DFT results

## B1 BaS
r²SCAN+D4 results
unit-cell edge length a: 6.406 angstrom
expt.: a = 6.388 Å (diffraction)

## vacancy-ordered double perovskite Cs2TeI6, at the r2SCAN+rVV10 geometry
B3LYP results
calculated E_g: 2.16 eV
expt.: band gap 1.5 eV (powder, 300 K, UV-vis absorption)

## YFe3 (R-3m)
PBE results
magnetic moment: 1.36 μB/atom
expt.: net moment 1.33 μB/atom (at 2 K, by SQUID magnetometry, on a polycrystal)

## LaNi (Cmcm)
B3LYP results
unit-cell edge length a: 3.872 angstrom
unit-cell edge length b: 11.282 angstrom
c-axis lattice parameter: 4.410 angstrom
expt.: a = 3.907, b = 10.81, c = 4.396 Å (on the paper's own axes)

## Li(H2SeO3)(HSeO3) (Pc), on the r2SCAN structure
r²SCANh results
calculated E_g: 5.63 eV
expt.: optical gap 4.9 eV (single crystal, 293 K, optical absorption edge)

## EuPd2Si2 (I4/mmm)
RPBE results
volume: 18.5 A^3/atom

## Cs2HfF6 (P-3m1)
revTPSS results
formation energy from the elements: -3.41 eV atom⁻¹

## Ni2HfGa (Fm-3m)
AM05 results
unit-cell edge length a: 5.994 angstrom
expt.: a = 6.045 Å (diffraction)

## Bi2Ga4O9 (Pbam)
HSE06 results
formation energy from the elements: -1.70 eV atom⁻¹

## rock-salt TiN (Fm-3m)
LDA results
long-wavelength transverse optical (TO) phonon frequency: 553 1/cm

## body-centered cubic V
AM05 results
longitudinal sound velocity: 6.14 km s⁻¹
transverse sound speed c_T: 2.39 km s⁻¹
Debye characteristic temperature: 334 K
expt.: longitudinal speed of sound 6 km/s (polycrystal, 293 K), transverse speed of sound 2.78 km/s (polycrystal, 293 K), Debye temperature 390 K

## Lu5Si3 (P63/mcm)
PBE0 results
formation energy from the elements: -0.76 eV atom⁻¹

## tetragonal Mn2Sb (P4/nmm)
r²SCAN+rVV10, corrected for spin-orbit coupling results
formation energy from the elements: -0.17 eV atom⁻¹
expt.: formation enthalpy -27 kJ/mol (give or take 0.015, at 298 K, by direct synthesis calorimetry)

## Ba3Ho2P4S16 (Pbcn)
MS2 results
formation energy from the elements: -1.30 eV atom⁻¹

## Pr3Ga3Ge2O10S3 (P-62c)
LDA results
unit-cell edge length a: 9.947 angstrom
c-axis lattice parameter: 7.308 angstrom

## Mg2Si (Fm-3m)
HSE06+D3 results
calculated E_g: 0.51 eV
expt.: band gap 0.77 eV (antifluorite, 0 K)